| crystal | symmetry | case | functional | remark | result | measured |
|---|---|---|---|---|---|---|
| SrCd2YTe4 | Imma, No. 74 | Imma ordering, 62% unlike pairs | DFT-PBEsol | - | formation energy -0.88 eV per atom | - |
| Rb2AgRhF6 | Fm-3m | - | DFT-HSE06 | - | formation energy -2.21 eV per atom | - |
| InGa5N3As3 | Pmm2, No. 25 | - | DFT-HSE06 | doubtful: it includes the strain energy of another functional's geometry | formation energy -0.23 eV per atom | - |
| Mo5Ge3 | I4/mcm, No. 140 | - | r2SCAN+SOC | - | density of states within about 0.4 eV of the Fermi level 0.634 states/eV per atom | - |
| LiScPb2O6 | P-31m | - | LAK | - | theoretical smallest direct gap 2.075 eV | - |
| Co2PtSiGe | Amm2, No. 38 | 6 GPa | MS-PBEl | - | magnetic moment 0.00 μB per atom | - |
| Sr4In5La | P4/mmm, No. 123 | - | DFT-r2SCAN | - | density 5.369 g/cm³; mean distance to the nearest neighbour 3.480 Å; lattice constant a 4.051 Å; lattice constant c 20.05 Å; mean distance from the In site to its first shell of neighbours 3.617 Å | - |
| V2GaS4 | I4_1/amd, No. 141 | [110] axis strained uniaxially by +2% | EV93 | - | magnetic moment 0.00 μB per atom | - |
| Co3Cu | Pmmn | - | EAM (force field) | - | lowest optical phonon at the zone centre (negative if imaginary) 127.7 cm⁻¹ | - |
| eta2-AlCu | C2/m | +0.75% biaxial strain in the (001) plane | DFT-r2SCAN | - | volume 13.8 Å³ per atom | unstrained AlCu (C2/m): volume 14.03 Å³/atom (diffraction) |
| Ta8NiC4S8 | R-3m | +1% biaxial strain in the (0001) plane | DFT-PBEsol | - | density of states within about 0.4 eV of the Fermi level 0.337 states/eV per atom; spin polarisation near the Fermi level -8.43 %; largest spin moment on one atom 0.560 μB; energy relative to the unstrained cell 2.949 meV/atom; mean in-plane stress, positive in tension 3.182 GPa | - |
| BiSbCrO5 | P-1, No. 2 | - | PBE+U | - | volume 14.3 Å³ per atom | - |
| Co3CuSn4 | P3m1 | - | PBEsol+DMFT | - | largest lasting moment of a d shell in the paramagnet 1.311 μB; largest instantaneous moment of a d shell 1.740 μB; mass enhancement of the quasiparticles 3.372 | - |
| Gd2YMn4Sn4 | Immm, No. 71 | - | DFT-PBEsol | not the ground state | density of states within about 0.4 eV of the Fermi level 0.980 states/eV per atom; spin polarisation near the Fermi level -41.83 %; largest spin moment on one atom 7.001 μB | - |
| Sn4ZnTe5 | R-3m | - | OFR2 | - | density of states within about 0.2 eV of the Fermi level 0.138 states/eV per atom | - |
| Cu3Pt9Al4 | Amm2 | - | SevenNet-l3i5 (machine-learned potential) | - | volume 14.5 Å³ per atom | - |
| BaCu2O2 | I4_1/amd, No. 141 | [100] axis strained uniaxially by +2% | DFT-HSE06 | - | theoretical band gap 2.59 eV | - |
| Ta6CAs5 | Amm2, No. 38 | - | DFT-r2SCAN | - | density 11.79 g/cm³; mean distance to the nearest neighbour 2.356 Å; lattice constant a 6.828 Å; lattice constant b 8.481 Å; lattice constant c 7.161 Å; mean distance from the As site to its 5 nearest neighbours 2.619 Å | - |
| Zr2Ti2Fe2As3 | P1, No. 1 | - | DFT-PBEsol | - | volume 15.0 Å³ per atom | - |
| W5V2 | I4/mmm, No. 139 | - | DFT-PBEsol | - | density of states within about 0.2 eV of the Fermi level 0.501 states/eV per atom | - |
| AlBiTe | Pnma, No. 62 | - | vdW-DF-cx | - | theoretical smallest direct gap 0.861 eV | - |
| SnSb2O6 | C2/c | - | PET-OMat-S (machine-learned potential) | - | bulk modulus 91 GPa | - |
| Hf2FeIr2NiAl2 | P-4m2, No. 115 | - | DFT-PBEsol | - | theoretical band gap 0.00 eV | - |
| URuGa5 | P4/mmm, No. 123 | +1.2% shear, axes [110] and [001] | DFT-HSE06 | not the ground state | magnetic moment 0.26 μB per atom | - |
| CeFe3B2 | P6/mmm | - | PET-OMat-S (machine-learned potential) | - | volume 11.0 Å³ per atom | - |
| Fe2Se3O12 | P2_1/c, No. 14 | - | CHGNet 0.3.0 (machine-learned potential) | not the ground state | lowest optical phonon at the zone centre (negative if imaginary) 35.13 cm⁻¹ | - |
| SnGe4SiN8 | I-4 | - | PET-OMat-S (machine-learned potential) | without LO-TO splitting | highest zone-center phonon 828 cm⁻¹ | - |
| WNi2Si3 | Pmc2_1, No. 26 | (100) plane strained biaxially by +0.75% | SCAN+rVV10 | - | density of states within about 0.4 eV of the Fermi level 0.244 states/eV per atom | - |
| α-bismuth | - | [11-20] axis strained uniaxially by -0.75% | DFT-HSE06 | doubtful: the k-mesh, or the interpolation on it, may be too coarse | density of states within about 0.2 eV of the Fermi level 0.047 states/eV per atom | - |
| VSn3Se8 | P-3m1, No. 164 | - | PET-OMat-S (machine-learned potential) | doubtful: it includes the strain energy of another functional's geometry | formation energy -0.37 eV per atom | - |
| Cu3Au-type TiIr3 | - | 6 GPa | MS-B86bl | - | density of states within about 0.2 eV of the Fermi level 0.641 states/eV per atom; mean Fermi velocity 4.962 10⁵ m/s | - |
| Cs2LiScCl6 | Fm-3m, No. 225 | - | GW (G0W0 from r2SCAN) | - | theoretical smallest direct gap 7.110 eV | - |